{"compound": "(110)-oriented zincblende indium monophosphide surface", "system": "8.3 Å slab", "method": "LDA", "ionization potential [eV]": 5.35, "lab value": "ionisation energy = 5.69 eV (zincblende, (110) face, 300 K, photoemission)"}
{"compound": "(110)-oriented ordered Mg0.5Zn0.5O surface", "space_group": "P4/mmm, tetragonal", "system": "6.4 Å slab", "method": "revPBE", "ionization potential [eV]": 4.33}
{"compound": "CaTe (calcium monotelluride)", "system": "(110)-oriented film, ~9 Å thick", "method": "PBE", "ionization potential [eV]": 4.41}
{"compound": "orthorhombic tridymite (silicon(IV) oxide)", "space_group": "C2221, orthorhombic", "system": "(110) face, 13.1 Å slab", "method": "HSE06@PBE", "ionization potential [eV]": 7.79, "lab value": "SiO2 (amorphous): ionisation energy = 9.4 eV"}
{"compound": "(10-10)-oriented 2H-GaCuO2 surface", "space_group": "P63/mmc, hexagonal", "system": "10.5 Å slab", "method": "HSE06+D3(BJ)", "ionization potential [eV]": 5.85}
{"compound": "rucklidgeite (PbBi2Te4)", "system": "isolated sheet, 2-layer", "method": "LDA", "ionization potential [eV]": 5.15}
{"compound": "HfZrO4", "space_group": "I41/a", "system": "(110) surface, 5.4 Å film", "method": "PBE", "ionization potential [eV]": 5.11}
{"compound": "(11-20)-oriented Ga2NP surface", "space_group": "R3m, rhombohedral", "system": "5.3 Å slab", "method": "PBE+D3(BJ)", "ionization potential [eV]": 5.20}
{"compound": "(100)-oriented BiTaTe4 surface", "space_group": "Pmn21, orthorhombic", "system": "7.7 Å slab", "method": "PBE", "ionization potential [eV]": 4.78}
{"compound": "Sb3GaSe4Te2", "space_group": "Cm, monoclinic", "system": "isolated sheet, 2-layer", "method": "r²SCAN+D3(BJ)", "remark": "doubtful", "ionization potential [eV]": 4.81}
{"compound": "(100)-oriented ordered Sc0.6In0.4N surface", "space_group": "C2/m, monoclinic", "system": "18.4 Å slab", "method": "r2SCAN", "ionization potential [eV]": 5.18}
{"compound": "Hg2SeTe", "space_group": "R3m", "system": "(11-20) surface, 9.0 Å film", "method": "PBEsol", "ionization potential [eV]": 5.09}
{"compound": "GeO2 (germanium(IV) oxide)", "system": "(100)-oriented film, ~11 Å thick", "method": "PBE", "ionization potential [eV]": 8.44}
{"compound": "(110)-oriented CsSc3Au2Te6 surface", "space_group": "C2/m, monoclinic", "system": "12.0 Å slab", "method": "LDA", "ionization potential [eV]": 4.98}
{"compound": "vacancy-ordered double perovskite Cs2PbCl6", "space_group": "Fm-3m", "system": "(110) surface, 7.7 Å film", "method": "PBEsol", "ionization potential [eV]": 7.29}
{"compound": "3R-WS2", "space_group": "R3m", "system": "sheet, 1 layer", "method": "rVV10", "ionization potential [eV]": 5.82, "lab value": "WS2 (R3m): ionisation energy = 5.74 eV (film, 1 layer)"}
{"compound": "Sn2GeSeTe2", "space_group": "P3m1", "system": "(11-20) surface, 8.7 Å film", "method": "PBE", "ionization potential [eV]": 4.72}
{"compound": "(100)-oriented CsO3Cl surface", "space_group": "Pmn21, orthorhombic", "system": "13.1 Å slab", "method": "PW91", "ionization potential [eV]": 5.97}
{"compound": "(001)-oriented Ruddlesden-Popper distrontium titanate surface", "system": "12.5 Å slab", "method": "WC", "ionization potential [eV]": 3.59}
{"compound": "(110)-oriented half-Heusler lithium zinc phosphide surface", "system": "18.3 Å slab", "method": "PBE+D3(BJ)", "ionization potential [eV]": 4.12}
{"compound": "(110)-oriented zincblende aluminum monophosphide surface", "space_group": "F-43m, cubic", "system": "7.8 Å slab", "method": "PBE+D3", "ionization potential [eV]": 5.78}
{"compound": "hexagonal Na3Sb", "space_group": "P63/mmc", "system": "(0001) surface, 9.5 Å film", "method": "r2SCAN", "ionization potential [eV]": 2.91, "lab value": "Na3Sb (P63/mmc): ionisation energy = 3.1 eV (film, photoelectric threshold energy, photoemission threshold)"}
{"compound": "2H-stannic sulfide", "system": "isolated sheet, 4-layer", "method": "r2SCAN", "ionization potential [eV]": 6.94, "lab value": "SnS2 (P-3m1): ionisation energy = 6.54 eV"}
{"compound": "(110)-oriented chalcopyrite copper indium selenide surface", "system": "12.2 Å slab", "method": "r2SCAN", "ionization potential [eV]": 5.12, "lab value": "CuInSe2 (I-42d): ionisation energy = 5.65 eV (single crystal, (011) face, photoelectron spectroscopy)"}